Simulation summary

Q: What does PET-MAD-S 1.6 (machine-learned potential) give for CdMg3SeTe3 (space group P3m1)?
A: The bulk modulus is 38 GPa.

Q: What does HISS give for Al2B2NP3 (space group C2)?
A: The calculated band gap is 1.28 eV.

Q: What does HSE06 hybrid DFT give for L12 CrPt3 (space group Pm-3m) (-0.75% biaxial strain in the (001) plane)?
A: The calculated band gap is 0.00 eV.

Task: estimate the DFT (PBEsol) result for AgCu2Ta (space group Fm-3m).
Answer: Poisson's ratio (Hill average) 0.347

Q: What does DFT (PBEsol) give for FeO6V3 (space group R3) (remark: doubtful: it relaxed to a cell whose proportions differ from the given one's by over 8%)?
A: The net moment is 0.10 μB per atom.

Q: What does HSE06 hybrid DFT give for As3In5P2 (space group Cm) (at 6 GPa)?
A: The calculated band gap is 1.21 eV.
In experiments on As3In5P2 (alloy, F-43m), the band gap is 0.79 eV (film, 77 K, photoluminescence).

Task: estimate the r2SCAN meta-GGA result for Au4PdSr (space group P-6m2).
Answer: resistivity times mean free path, ρλ (along c) 15.24 10⁻¹⁶ Ω m²

Task: estimate the DFT-LDA result for IrPt (space group Pmma) (remark: doubtful).
Answer: mean Fermi velocity 3.169 10⁵ m/s

Q: What does EAM (force field) give for Ag2Cu (space group I4/mcm)?
A: The volume is 16.0 Å³ per atom.

Q: What does DFT (PBEsol) give for HgMgTe4Zn2 (space group Pm)?
A: The hole mass (harmonic mean over directions) is 0.155 m_e.

Q: What does MACE-MPA-0 (machine-learned potential) give for B33 NiTi (space group Cmcm) (-0.5% biaxial strain in the (001) plane)?
A: The energy relative to the unstrained cell is 0.341 meV/atom and the mean in-plane stress, positive in tension is -0.785 GPa.

Q: What does r²SCAN+D3(BJ) give for W3SiGe5 (space group C2)?
A: The volume is 14.6 Å³ per atom.

Q: What does MN12-L give for La4As3Sb (space group Cmmm)?
A: The calculated band gap is 0.00 eV.

Q: What does DFT (PBEsol) give for CdHgSe3TeZn2 (space group Cm)?
A: The volume is 26.6 Å³ per atom.

Q: What does DFT (PBEsol) give for CLiNS (space group R3m)?
A: The calculated band gap is 4.30 eV.

Q: What does r2SCAN meta-GGA give for N2O3Zr3 (space group Cmcm)?
A: The lowest optical phonon at the zone centre (negative if imaginary) is 114.0 cm⁻¹, the mean lattice thermal conductivity at 300 K is 15.31 W/(m K) and the mean lattice thermal conductivity at 300 K with a single isotope of each element is 15.48 W/(m K).

Q: What does DFT (PBEsol) give for Cu2GeS3 (space group P31m) (on the lattice of Cu2GeSe3) (remark: doubtful: a control may not isolate what it is meant to, or may not be quite as described)?
A: The density of states within about 0.4 eV of the Fermi level is 0.547 states/eV per atom.

Task: estimate the HSE06 hybrid DFT result for LiSrCuCl6 (space group P312).
Answer: calculated band gap 1.60 eV

Task: estimate the HSE06 hybrid DFT result for In4IrPd3 (space group P4/mmm).
Answer: calculated band gap 0.00 eV

Task: estimate the r²SCAN+D3(BJ) result for TiSe2Cl2 (space group P-1) (on the lattice of ZrSe2Cl2).
Answer: lowest optical phonon at the zone centre (negative if imaginary) 59.15 cm⁻¹

Q: What does DFT (PBEsol) give for rock-salt BaTe (space group Fm-3m) (-1.5% biaxial strain in the (110) plane)?
A: The density is 5.343 g/cm³, the mean distance to the nearest neighbour is 3.422 Å, the shortest distance from Ba to its first shell of neighbours is 3.422 Å, the longest distance from Ba to its first shell of neighbours is 3.469 Å and the strain normal to the (110) plane is 1.161 %.
When unstrained BaTe (Fm-3m) is measured, the density is 5.13 g/cm³ (298 K).

Q: What does rVV10 give for MnTe2Zn (space group P-4m2)?
A: The highest zone-centre vibration of the computed cell is 212.6 cm⁻¹ and the largest spin moment on one atom is 3.882 μB.

Task: estimate the PBEsol+DMFT result for MgMoZn2 (space group P4/mmm).
Answer: calculated band gap 0.00 eV

Task: estimate the DFT (PBEsol) result for Pb2SeSn2Te3 (space group R3m) (+0.5% biaxial strain in the (0001) plane).
Answer: energy relative to the unstrained cell 0.319 meV/atom and mean in-plane stress, positive in tension 0.328 GPa

Q: What does DD-r²SCANH give for Rb2Zn2OSe2 (space group C2/m) (+1% uniaxial strain along [100])?
A: The calculated band gap is 3.87 eV.

Task: estimate the DFT-LDA result for In4BP5 (space group R3m).
Answer: energy of formation 0.01 eV per atom

Q: What does r2SCAN meta-GGA give for AuMg6Zn (space group I4/mmm)?
A: The volume is 20.0 Å³ per atom.

Q: What does HSE06 hybrid DFT give for PdPtNi2 (space group P4/mmm)?
A: The net moment is 0.75 μB per atom.

Task: estimate the TASK result for RbRhTe2 (space group P-3m1) (on the lattice of KRhTe2).
Answer: calculated smallest direct gap 1.433 eV

Task: estimate the PET-OMat-S (machine-learned potential) result for MgPb2SnSe4 (space group C2/m).
Answer: lowest optical phonon at the zone centre (negative if imaginary) 44.35 cm⁻¹

Task: estimate the LDA (VWN) result for cubic perovskite CsHgF3 (space group Pm-3m) (-3.6% biaxial strain in the (111) plane) (remark: doubtful).
Answer: hole mass (harmonic mean over directions) 0.777 m_e

Q: What does r2SCAN meta-GGA give for Pb2SeTe (space group Pmm2)?
A: The lowest optical phonon at the zone centre (negative if imaginary) is -43.67 cm⁻¹.